First-principles data

InAlPSb (Pm) / DFT (PBEsol) / bulk modulus B_0: 59 GPa
Au4AgIn (C2/m) / r2SCAN meta-GGA / unit-cell parameter a: 5.047 Å / b lattice parameter: 8.940 Å / c: 5.032 Å / density ρ: 15.48 g/cc / avg. NN distance r_NN: 2.919 Å / angle β between the conventional lattice vectors a and c: 107.3 deg
BaClBr (P4/nmm) / HSE06 hybrid DFT / theoretical electronic band gap: 5.81 eV
NbSi2 (Cmcm) / r2SCAN+D3(BJ) / heat of formation: -0.45 eV per atom [measured: NbSi2 (P6222): formation enthalpy -32.1 kcal/mol, or -0.464 eV/atom (298 K)]
HfZrIr2As2 (P-4m2) / DFT (PBEsol) / heat of formation: -0.89 eV per atom
W3Te4S2 (P1) / optB88-vdW (remark: doubtful) / electron band mass: 0.76 m0
Rb2NaAsF6 (Fm-3m) / r2SCAN+D3(BJ)-ATM / theoretical electronic band gap: 5.03 eV
LaInS2 (Pmma) / HSE06 hybrid DFT / theoretical electronic band gap: 0.00 eV
Ba3SrAg4Se6 (Cm), -1.5% biaxial strain in the (100) plane / B3PW91 / theoretical electronic band gap: 2.31 eV
RhNiZn2 (P4/mmm) / PET-OMat-S (machine-learned potential) / bulk modulus B_0: 159 GPa
Rb3TlCl4 (I4/mmm) / DFT (PBEsol) / theoretical electronic band gap: 3.68 eV
Ru4Ni2Al5Ga (I4/mmm) / PET-OMat-S (machine-learned potential) / G_Hill: 94.25 GPa / VRH-averaged elastic modulus E: 240.4 GPa / maximum phonon frequency at Γ (simulation cell): 342.3 cm⁻¹ / excess enthalpy over a mechanical mixture of P4/mmm Ru2NiAl3 and P4/mmm Ru2NiGa3: 3.865 meV/atom / ν_H: 0.275 / polycrystalline longitudinal elastic wave velocity v_l: 6.308 km/s
Ca2SnTe3 (Immm) / r2SCAN meta-GGA / directionally averaged hole effective mass (harmonic mean): 0.303 m0
AlBP2 (Pmn2_1) / PBE0 / theoretical direct gap E_g,dir: 2.177 eV
AlCo6P4 (P-6m2) / r2SCAN meta-GGA / phonon contribution to the basal-plane electrical resistivity at 300 K: 118.3 uOhm cm / ρ_c (phonon-limited, 300 K): 61.35 uOhm cm / electron-phonon interaction constant lambda: 0.473 / 300 K electron mean free path: 2.276 nm
CdZn2HgSTe3 (Amm2) / HISS / volume: 29.0 Å³/atom
BaCaLi2Zn2 (P-3m1) / HSE06 hybrid DFT / theoretical electronic band gap: 0.00 eV
B3N2As (I-4m2), +2.25% [110] uniaxial strain / SCAN / volume: 8.3 Å³/atom
Sr2MnZnO2Se2 (Cm) / r2SCAN+rVV10 / volume: 20.7 Å³/atom
YAu4Ag2 (I4/mmm) / WC / heat of formation: -0.37 eV per atom
Ga4Al2P3As3 (P-4m2) / DFT (PBEsol) / volume: 21.4 Å³/atom
Ti2Ru (P4/mmm) / r2SCAN meta-GGA / ρλ along the c-axis: 16.75 10⁻¹⁶ Ω m²
CaNiCN (P4/nmm) / HISS / theoretical electronic band gap: 0.00 eV
SrZnO2 (Pnma) / PBEsol+D3(BJ) (remark: doubtful: this method may have relaxed the cell to another structure than the given one) / heat of formation: -2.45 eV per atom
Na2PtI6 (R-3) / rVV10 / electron band mass: 1.38 m0
SiGe (Imm2), (001) in-plane biaxial strain of -2.4% / GFN1-xTB (tight binding) / volume: 23.7 Å³/atom
RhClBr2 (C2/m) / HSE06+D3 / maximum phonon frequency at Γ (simulation cell): 311.7 cm⁻¹
MgSe (Pmmn) / PET-OMat-S (machine-learned potential) / volume: 29.1 Å³/atom
t-ZrO2, external pressure of 10 GPa / r2SCAN meta-GGA (remark: without LO-TO splitting) / highest-frequency Γ mode without LO–TO splitting: 693 cm⁻¹ [measured: ZrO2 (tetragonal, P42/nmc) at ambient pressure: highest zone-centre phonon 648 cm⁻¹ (powder, Raman spectroscopy)]
NbMoAs2 (P3m1) / DFT (PBEsol) / heat of formation: -0.49 eV per atom
W5TiAl2 (P-4m2) / r2SCAN meta-GGA / intrinsic resistivity at 300 K: 76.5 uOhm cm
Ti3MoRh2 (P4/mmm), with the lattice vectors of Ti3MoCu2 / SG4 / theoretical electronic band gap: 0.00 eV